Computed values

Formula	Space group	Case	measured	Theory	Result
Ti3Ni4Ge4	Immm	-	-	DFT (r2SCAN)	lattice constant a 3.778 Å; lattice constant b 6.434 Å; lattice constant c 12.40 Å; density 7.370 g/cm³; mean distance to the nearest neighbour 2.422 Å; shortest distance from Ni to its first shell of neighbours 2.304 Å
SeO<sub>2</sub>Cl<sub>2</sub>	Fdd2	P = 8 GPa	-	r2SCAN+D3(BJ)	lattice constant a 9.408 Å; lattice constant b 11.84 Å; lattice constant c 6.027 Å; density 3.600 g/cm³; mean distance to the nearest neighbour 1.808 Å; shortest distance from Se to its first shell of neighbours 1.603 Å
Cu5Au5Sn2	P2	at 10 GPa	-	DFT (r2SCAN)	lattice constant a 5.307 Å; lattice constant b 4.603 Å; lattice constant c 7.324 Å; density 14.33 g/cm³; mean distance to the nearest neighbour 2.658 Å; shortest distance from Sn to its first shell of neighbours 2.650 Å
RbZnAuTe<sub>2</sub>	Cmme	biaxially strained by +1.2% in the (010) plane	-	hybrid DFT (HSE06)	lattice constant a 6.675 Å; lattice constant b 14.42 Å; lattice constant c 7.252 Å; density 5.738 g/cm³; mean distance to the nearest neighbour 2.890 Å; shortest distance from Au to its first shell of neighbours 2.595 Å
In<sub>2</sub>Al<sub>3</sub>N<sub>3</sub>P<sub>2</sub>	R3m	uniaxial strain ε = +1.5% along [0001]	-	DFT (r2SCAN)	lattice constant a 3.501 Å; lattice constant c 45.40 Å; density 4.286 g/cm³; mean distance to the nearest neighbour 2.080 Å; shortest distance from N to its first shell of neighbours 1.901 Å; longest distance from N to its first shell of neighbours 2.174 Å
C<sub>2</sub>H<sub>6</sub>Cl<sub>2</sub>SSe	P2<sub>1</sub>	-	a = 6.338, b = 6.697, c = 7.977 Å (single crystal, 100 K, single-crystal X-ray diffraction, on the paper's own axes)	HSE06+D3	lattice constant a 6.392 Å; lattice constant b 6.816 Å; lattice constant c 8.035 Å; density 2.029 g/cm³; mean distance to the nearest neighbour 1.462 Å; β of the conventional cell 97.59 °
Co<sub>7</sub>Al	Fm-3m	-	-	DFT (r2SCAN)	lattice constant a 7.083 Å; density 8.214 g/cm³; mean distance to the nearest neighbour 2.504 Å; shortest distance from Co to its first shell of neighbours 2.504 Å; longest distance from Co to its first shell of neighbours 2.504 Å
monoclinic CaGe<sub>2</sub>O<sub>5</sub>	-	biaxially strained by +2.4% in the (100) plane	unstrained CaGe2O5 (phase not stated): density 4.86 g/cm³	DFT (r2SCAN)	lattice constant a 6.550 Å; lattice constant b 9.021 Å; lattice constant c 7.062 Å; density 4.634 g/cm³; mean distance to the nearest neighbour 1.863 Å; shortest distance from O to its first shell of neighbours 1.766 Å
MgHg<sub>2</sub>ZnTe<sub>4</sub>	Pmm2	uniaxial strain ε = -3% along [001]	-	hybrid DFT (HSE06)	lattice constant a 4.600 Å; lattice constant b 9.232 Å; lattice constant c 6.218 Å; density 6.296 g/cm³; mean distance to the nearest neighbour 2.732 Å; shortest distance from Te to its first shell of neighbours 2.659 Å
Fe4Ti3Si	Im-3m	at 5 GPa	-	DFT (r2SCAN)	lattice constant a 5.721 Å; density 7.007 g/cm³; mean distance to the nearest neighbour 2.477 Å; shortest distance from Ti to its first shell of neighbours 2.477 Å; longest distance from Ti to its first shell of neighbours 2.477 Å; change in volume -2.124 %
rhombohedral perovskite LaCuO<sub>3</sub>	-	uniaxial strain ε = +1% along [11-20]	unstrained LaCuO3 (trigonal, R-3c): a = 5.499, c = 13.217 Å	DFT (r2SCAN)	lattice constant a 5.473 Å; lattice constant c 13.18 Å; density 7.232 g/cm³; mean distance to the nearest neighbour 2.050 Å; shortest distance from La to its first shell of neighbours 2.453 Å; longest distance from La to its first shell of neighbours 2.827 Å
La<sub>4</sub>Ru<sub>4</sub>AlGa	C2	biaxially strained by +1.2% in the (100) plane	-	DFT (r2SCAN)	lattice constant a 10.07 Å; lattice constant b 6.002 Å; lattice constant c 7.976 Å; density 7.830 g/cm³; mean distance to the nearest neighbour 2.585 Å; shortest distance from Ru to its first shell of neighbours 2.563 Å
InAlPAs	P3m1	-	-	DFT (r2SCAN)	lattice constant a 4.073 Å; lattice constant c 6.749 Å; density 4.243 g/cm³; mean distance to the nearest neighbour 2.479 Å
CoC<sub>4</sub>N<sub>2</sub>H<sub>4</sub>Br<sub>2</sub>	Cmmm	-	-	r2SCAN+rVV10	lattice constant a 7.027 Å; lattice constant b 12.40 Å; density 3.114 g/cm³; mean distance to the nearest neighbour 1.431 Å
C4H6O4	P21/c	-	a = 3.808, b = 11.742 Å (150 K, X-ray diffraction, on the paper's own axes)	r2SCAN+D3(BJ)	lattice constant a 3.693 Å; lattice constant b 10.27 Å; lattice constant c 6.845 Å; density 1.536 g/cm³; mean distance to the nearest neighbour 1.153 Å; β of the conventional cell 100.2 °
TlPbGeO<sub>3</sub>F	P-6m2	P = 10 GPa	-	hybrid DFT (HSE06)	lattice constant a 5.545 Å; lattice constant c 4.542 Å; density 7.567 g/cm³; mean distance to the nearest neighbour 1.992 Å; shortest distance from Pb to its first shell of neighbours 2.271 Å; longest distance from Pb to its first shell of neighbours 2.271 Å